Calculated properties

AlGa$_3$AsP$_3$ (No. 6) | DFT (PBEsol) | volume: 21 Å³ per atom
Mg2Zn2STe3 (Pmm2), +1% uniaxial strain along [100] | PBEsol+U | volume: 28 Å³ per atom
Al$_3$PtWTi (No. 38), -1% uniaxial deformation along [010] | PET-MAD-S 1.6 (machine-learned potential) | volume: 15 Å³ per atom
AuMoTi$_2$ (No. 225) | DFT (r2SCAN) | volume: 16 Å³ per atom
CdCaSrAsSb (No. 36) | hybrid DFT (HSE06) | volume: 30 Å³ per atom
Sn$_7$Ge$_3$Si$_2$ (No. 156) | DFT (PBEsol) | volume: 29 Å³ per atom
Bi$_2$PbZn (No. 122) | DFT (PBEsol) | volume: 35 Å³ per atom
In4GaAs5 (I-4) | DFT (r2SCAN) | volume: 27 Å³ per atom
CH$_2$ClF (No. 4), at a pressure of 2 GPa | HSE06+D3 | volume: 12 Å³ per atom [measured: CH2ClF (P21) at ambient pressure: volume 13.39 Å³/atom (30 K, diffraction)]
Cd$_2$MgS$_2$Te (No. 156), at a pressure of 3 GPa | HISS | volume: 26 Å³ per atom
V2TaWGe8 (P-1) | N12 | volume: 15 Å³ per atom
Pt$_3$Fe$_3$Sb$_2$As (No. 174) | PET-OMat-S (machine-learned potential) | volume: 18 Å³ per atom
ZnCuRu (No. 129) | DFT (r2SCAN) | volume: 13 Å³ per atom
AgLaSi (No. 109) | r2SCAN+SOC | volume: 24 Å³ per atom
CoSi (No. 62), +1% uniaxial deformation along [010] | optB86b-vdW | volume: 12 Å³ per atom
AlIrRuHf (No. 216) | DFT (r2SCAN) | volume: 15 Å³ per atom